Computed values

wurtzite mercury(II) sulfide, (10-10) surface, film thickness 3.6 Å by r2SCAN -> electron affinity 4.4 eV
Si4 Ti1 V1 in F222, #22, (110) surface, film thickness 8.1 Å by WC -> work function 4.0 eV
1T-hafnium(IV) selenide in P-3m1, #164, Sn_Hf, substituted fraction x = 1/9 by PBE+D3(BJ) -> a-axis length 3.737 Å, lattice constant c 6.072 Å, ⟨d_NN⟩ (dopant site, 6-fold coordination) 2.726 Å, change in cell volume per atom 0.770 %
NbH (niobium monohydride) in I4/mmm, #139, (001) surface, film thickness 5.9 Å by LDA -> work function 3.6 eV
Pb2CuTeO6 in I4/m by PBEsol -> largest local spin magnetic moment μ_spin 0.586 μB
FeSb2 (iron diantimonide) in Pnnm, #58 by PBEsol -> enthalpy of formation -0.1 eV per atom; vs experimental value: formation enthalpy = -15.1 kJ/mol (298 K)
omega-phase titanium, (10-10) surface, film thickness 16.7 Å by LDA -> theoretical band gap 0.0 eV; vs experimental value: bulk Ti (hexagonal): band gap = 0 eV (a metal, no gap)
wurtzite boron monophosphide in P63mc, #186, (10-10) surface, film thickness 16.6 Å by r2SCAN -> theoretical band gap 0.6 eV; vs experimental value: bulk BP (F-43m): band gap = 2.0 eV (300 K)